{"formula": "Cd3Ga2SiO8", "sg": "No. 8", "xc": "HSE06@PBE", "calculated smallest direct gap [eV]": 2.314}
{"formula": "M'-yttrium tantalate", "case": "at 5 GPa", "xc": "HSE06@PBE", "calculated smallest direct gap [eV]": 6.342, "lab value": "YTaO4 (C2/c) at ambient pressure: band gap = 5.0 eV (transmittance)"}
{"formula": "Al2PSb", "sg": "No. 160", "case": "at 2 GPa", "xc": "TASK", "calculated smallest direct gap [eV]": 1.799}
{"formula": "MoSe2", "case": "sheet", "xc": "revPBE", "calculated smallest direct gap [eV]": 1.386}
{"formula": "zinc metastannate", "sg": "No. 155", "case": "-2.4% biaxial strain in the (0001) plane", "xc": "HSE06@PBE", "calculated smallest direct gap [eV]": 2.899, "lab value": "unstrained ZnSnO3 (R-3): optical gap = 3.7 eV (at an unstated temperature, by optical absorption)"}
{"formula": "lutetium scandate", "sg": "No. 156", "xc": "B3LYP", "calculated smallest direct gap [eV]": 6.043}
{"formula": "Al2PAs", "sg": "No. 156", "case": "on the lattice of Ga2PAs", "xc": "DFT-LDA", "calculated smallest direct gap [eV]": 1.929}
{"formula": "SiGe", "sg": "No. 166", "case": "-1.5% biaxial strain in the (11-20) plane", "xc": "PBE0@PBE", "calculated smallest direct gap [eV]": 1.999}
{"formula": "In3GaO6", "sg": "R3", "case": "-3% biaxial strain in the (0001) plane", "xc": "HSE06@PBE", "calculated smallest direct gap [eV]": 3.119}
{"formula": "tetragonal BTO", "case": "+2.4% uniaxial strain along [110]", "xc": "GGA-PBEsol", "calculated smallest direct gap [eV]": 1.985, "lab value": "unstrained BaTiO3 (tetragonal, P4mm): smallest direct gap = 3.05 eV (single crystal, 298 K, from k^2 extrapolation, optical absorption edge)"}
{"formula": "InTlS2-III", "xc": "B3LYP", "calculated smallest direct gap [eV]": 2.329, "lab value": "InTlS2 (layered, C2/c): smallest direct gap = 2.58 eV (10 K, absorption and reflection spectroscopy)"}
{"formula": "GeSi9", "sg": "No. 82", "case": "-0.8% biaxial strain in the (001) plane", "xc": "HSEsol", "calculated smallest direct gap [eV]": 1.664}
{"formula": "A-type lanthana", "xc": "PBE0", "calculated smallest direct gap [eV]": 6.198, "lab value": "La2O3 (C-form, Ia-3): optical gap = 5.6 eV (film, onset of strong absorption, UV absorption edge)"}
{"formula": "CsBiF6", "sg": "R-3", "case": "-1% biaxial strain in the (0001) plane", "xc": "HSE06@PBE", "calculated smallest direct gap [eV]": 5.091}
{"formula": "cubic perovskite cesium cadmium fluoride", "case": "+2.4% uniaxial strain along [001]", "xc": "HSE06@PBE", "calculated smallest direct gap [eV]": 6.516}
{"formula": "2H-tungsten diselenide", "case": "-4.5% uniaxial strain along [0001], other dimensions held", "xc": "DFT-LDA", "calculated smallest direct gap [eV]": 1.549, "lab value": "unstrained WSe2 (P63/mmc): smallest direct gap = 1.62 eV (spectroscopic ellipsometry)"}